How well do first-principles methods describe C6H22N2O6P2 (P21/c)?

Volume: calculated: r2SCAN+D3(BJ) 8.06 Å³/atom; rVV10 8.245 Å³/atom; r2SCAN+rVV10 8 Å³/atom | experiment: 8.55 Å³/atom (183 K, diffraction)